Computed values

## SrNi2Ge2 (I4/mmm), (101) surface, 11.5 Å film
r²SCAN+rVV10 results
vacuum work function: 4.48 eV

## orthorhombic Mg2PtPd (Cmmm, no. 65), nickel replacing platinum (Ni_Pt), 1 out of 8
DFT-r2SCAN results
mean density of states in a window of roughly ±0.4 eV centred on EF: 0.244 states/eV per atom

## orthorhombic Ba2MgAs2 (100) (Cmc21, no. 36), film 4.5 angstroms in thickness
MACE-MPA-0 (machine-learned potential) results
surface energy per unit area: 0.50 J/m²

## orthorhombic Li2ZrO3 (100) (Cmmm, no. 65), film 8.4 angstroms in thickness
DFT (LDA) results
theoretical minimum direct energy gap: 4.338 eV
measured: bulk Li2ZrO3 (C2/c): smallest direct gap = 5.5 eV (powder, UV-vis diffuse reflectance)

## ScPdNiSi3 (C2/m), Ag substituting for Pd, 1 in 8
MACE-MPA-0 (machine-learned potential) results
energy of substitution: 1.49 eV

## trigonal GeSi3C3Sn (P3m1, no. 156), neutral germanium self-interstitial (Ge_i), 48-atom supercell, elemental reference states
DFT-r2SCAN results
remark: doubtful: the cells may differ in a second way, such as a distortion that only some of them made, so their differences needn't come from the stated change
formation energy: 1.59 eV

## rhombohedral ordered BaS0.25Se0.75 (R-3m, no. 166), neutral barium vacancy (V_Ba) (next to 3 S and 3 Se), 32-atom supercell, elemental reference states
AM05 results
remark: doubtful: it includes the strain energy of another functional's geometry
formation energy: 6.85 eV

## hexagonal ZrSe2 (P63mc, no. 186), two-dimensional structure, N = 4 layers
r²SCAN+D3(BJ) results
electron effective mass m*: 0.40 m0